DFT results

PbSi3 [P2/m, No. 10] was studied in DFT-PBEsol, where its density of states within about 0.2 eV of the Fermi level equals 0.117 states/eV per atom.
Within DFT-PBE, InSc3O6 [Cm] (+1.2% biaxial strain in the (010) plane) is found to have a calculated band gap of 3.36 eV.
S4Sn3Te4Ti [C2/m, No. 12] (+1.8% [100]/[010] shear strain) was studied in DFT-r2SCAN, where its calculated band gap equals 0.00 eV.
Measurements on Sb2Te3 (R-3m) find a band gap of 0.3 eV (tetradymite, 298 K). Within DFT-r2SCAN, Sb2Te3 [R-3m, No. 166] is found to have a calculated band gap of 0.00 eV.
Experiment gives unstrained Ba3In2O6 (I4/mmm) a volume of 17.33 Å³/atom (diffraction). Within DFT-PBE, Ba3In2O6 [I4/mmm] (+2.4% uniaxial strain along [001]) is found to have a volume of 18.4 Å³/atom.
Ba2YTi3O8 [P4/mmm] was studied in DFT-PBE, where its density of states within about 0.4 eV of the Fermi level equals 0.320 states/eV per atom.
PdPt [Fd-3m, No. 227] was studied in DFT-PBEsol (remark: doubtful), where its density of states within about 0.4 eV of the Fermi level equals 1.598 states/eV per atom.
Within DFT-r2SCAN, ScYAl2O6 [P4/mmm] is found to have a mean electron effective mass of 0.77 m_e.
Within DFT-PBEsol, Al2As2InSb [Imm2, No. 44] is found to have a longest distance from As to its first shell of neighbours of 2.639 Å.
Within PBEsol+SOC, a sheet of In2SeS (remark: doubtful) is found to have an electron affinity of 4.50 eV.
Experiment gives unstrained SeZn (F-43m) a band gap of 2.8 eV (0 K). cubic SeZn (uniaxially strained by -1% along [111]) was studied in GW (G0W0@PBE), where its calculated band gap equals 2.34 eV.
Within r²SCAN+rVV10, BiFeO2S [P4mm, No. 99] (remark: not the ground state) is found to have a largest spin moment on one atom of 3.818 μB.
Experiment gives AgInO2 (R-3m) a volume of 14.63 Å³/atom (diffraction). AgInO2 [Pmma, No. 51] was studied in DFT-PBE, where its volume equals 15.9 Å³/atom.
Within WC, CoCdZn4O6 [R3] is found to have a net magnetic moment of 0.26 μB/atom.
Al3B2InN6 [P3m1, No. 156] was studied in DFT-PBE, where its hole mass (harmonic mean over directions) equals 0.730 m_e.
Within MACE-MPA-0 (machine-learned potential), zinc-blende GaSb [F-43m] (+3% biaxial strain in the (001) plane) is found to have a lowest optical phonon at the zone centre (negative if imaginary) of 190.1 cm⁻¹.
SbScSeTe2 [Cm, No. 8] was studied in DFT-HSE06, where its calculated band gap equals 0.71 eV.
GePd2Pt2Si3 [Pm, No. 6] was studied in PET-OMat-S (machine-learned potential), where its formation energy equals -0.56 eV/atom.
NbSe3Ta [P2_1/m, No. 11] was studied in rSCAN (remark: doubtful: it includes the strain energy of another functional's geometry), where its formation energy equals -0.93 eV/atom.
Ta2W3Ge5Si5 [Cm] was studied in PET-OMAD-S (machine-learned potential), where its volume equals 14.5 Å³/atom.
Measurements on Pb3Y (Pm-3m) find a volume of 28.05 Å³/atom (diffraction). Pb3Y [Pm-3m, No. 221] was studied in DFT-r2SCAN, where its volume equals 28.7 Å³/atom.
Within WC, CoCuPbRe [F-43m, No. 216] is found to have a net magnetic moment of 0.63 μB/atom.
Within MACE-MPA-0 (machine-learned potential), O6Sr2TiZr [I4/m, No. 87] (-0.75% biaxial strain parallel to (001)) is found to have an energy relative to the unstrained cell of 1.304 meV/atom and a mean in-plane stress, positive in tension of -2.110 GPa.
PdRuSi2 [P2_1, No. 4] was studied in PET-OMat-S (machine-learned potential), where its shear modulus (Hill average) equals 74.45 GPa and its Young's modulus (Hill average) equals 198.3 GPa.
Within DFT-r2SCAN, Ni2O6S [P4_2/mnm, No. 136] is found to have a largest spin moment on one atom of 1.520 μB.
Within MACE-MPA-0 (machine-learned potential), ZnCdPb2O4 [P4mm] (remark: doubtful: it includes the strain energy of another functional's geometry) is found to have a formation energy of -1.11 eV/atom.
Experiment gives LiO3Ta (trigonal, R3c) a density of 7.451 g/cm³ (293 K). LiO3Ta [C2/c, No. 15] was studied in DFT-PBE, where its lattice constant a equals 5.611 Å, its lattice constant b equals 8.872 Å, its lattice constant c equals 9.983 Å, its density equals 6.318 g/cm³, its mean distance to the nearest neighbour equals 1.974 Å and its β of the conventional cell equals 93.55 °.
Within DFT-r2SCAN, AuBi4 [Ccce, No. 68] (in the AuSn4 lattice) is found to have a density of states within about 0.2 eV of the Fermi level of 0.435 states/eV per atom.
HfN [P6_3/mmc, No. 194] was studied in DFT-PBE (remark: without LO-TO splitting), where its highest zone-center phonon frequency equals 644 cm-1.
AlGa2N2P [P3m1, No. 156] (-0.75% biaxial strain parallel to (0001)) was studied in DFT-PBE, where its density of states within about 0.4 eV of the Fermi level equals 0.071 states/eV per atom, its energy relative to the unstrained cell equals 1.339 meV/atom and its mean in-plane stress, positive in tension equals -1.981 GPa.
Within DFT-HSE06, LaFeAl2O6 [I-42m] (remark: not the ground state) is found to have a net magnetic moment of 0.50 μB/atom.
Within AM05, CsCl-type AlIr (remark: without LO-TO splitting) is found to have a highest zone-center phonon frequency of 300 cm-1.